First-principles data

crystal; symmetry; system; theory; remark; result; lab value
orthorhombic La2Cd2Ge; Cmcm, No. 63; -; MACE-MPA-0 (machine-learned potential); -; volume 29 Å³ per atom; -
orthorhombic BaScAuTe3; Cmcm, No. 63; -1.6% (001) biaxial strain; PBEsol; -; "energy relative to the unstrained structure 4.834 meV/atom; mean in-plane normal stress in the tension-positive convention -1.723 GPa"; -
AgAuGa2Te8; P-1; -; PET-MAD-S 1.6 (machine-learned potential); -; bulk modulus K 36 GPa; -
tetragonal ordered W1.5Mo1.5Ni; P4mm, No. 99; [001], [110] shear strain component = +1.5%; EAM (force field); -; "energy relative to the unstrained structure 0.795 meV/atom; shear stress component 1.076 GPa"; -
tetragonal ordered CdSe0.5Te0.5; P4/nmm, No. 129; -; LDA; -; DOS within ~0.2 eV of EF 0.400 states/eV per atom; -
trigonal TeAsBr; P3m1, No. 156; -; vdW-DF-cx; -; computed minimum direct energy gap 0.854 eV; -
tetragonal Au3BiSe4; I-42m, No. 121; -; r2SCAN; -; enthalpy of formation 0.0 eV per atom; -
Ba4Sr3MgSn4; Pm; -; r²SCAN0; -; computed VBM–CBM gap 1.2 eV; -
orthorhombic Pt5Cu7; Cmmm, No. 65; -; r2SCAN; -; θD from elastic constants 271.3 K; -
orthorhombic Cs2AuAs; Cmcm, No. 63; same cell size and shape as Cs2AuSb; r²SCAN+D3(BJ); -; mh* (harmonic average over directions) 1.126 m_e; -
orthorhombic MnPd3Ag4; Immm, No. 71; non-spin-polarized; LAK; -; DOS within ~0.4 eV of EF 0.983 states/eV per atom; -
C15 NpOs2; -; -; HSE06; -; computed VBM–CBM gap 0.0 eV; band gap = 0 eV (a metal, no gap)
tetragonal ordered Ga0.5Al0.5S; I4/mcm, No. 140; -; r2SCAN; -; enthalpy of formation -0.8 eV per atom; -
rhombohedral SnIrF6; R-3, No. 148; same cell size and shape as PbIrF6; HSE06; doubtful; computed VBM–CBM gap 0.4 eV; -
YZnPTe; R-3m; -; r²SCAN+D3(BJ); -; computed minimum direct energy gap 0.257 eV; -
triclinic C10H6Se2; P-1, No. 2; pressurized to 1.5 GPa; HSE06+D3; -; volume 11 Å³ per atom; C10H6Se2 (P-1) at ambient pressure: volume = 12.25 Å³/atom (298 K, diffraction)